| Crystal | Space group | Case | Functional | Remark | Result | expt. |
|---|---|---|---|---|---|---|
| orthorhombic PtBiTe | Pmn21 | - | HSE | without LO-TO splitting | highest Γ-point phonon frequency 165 cm⁻¹ | - |
| monoclinic Ca3Cd2P4 | C2/m | - | GAM | - | volume 22.9 Å³/atom | - |
| BaSrMoWO8 | I-4m2 | - | r²SCAN | - | volume 18.0 Å³/atom | - |
| hexagonal CsNdS2 | P63/mmc | P = 2 GPa | r²SCAN | - | total magnetic moment per atom 0.75 μB/atom | - |
| BaGeP2 | I-42d | - | GGA-PBEsol | - | volume 25.1 Å³/atom | - |
| orthorhombic MoAl | Pmma | - | GGA-PBEsol | - | formation energy -0.11 eV/atom | - |
| tetragonal CsNaH2I4 | I422 | - | GGA-PBEsol | without LO-TO splitting | highest Γ-point phonon frequency 889 cm⁻¹ | - |
| NO2 | P-1 | at 2 GPa | r²SCAN+D4 | - | volume 11.4 Å³/atom | NO2 (P21/c) at ambient pressure: volume = 13.54 Å³/atom (228 K, diffraction) |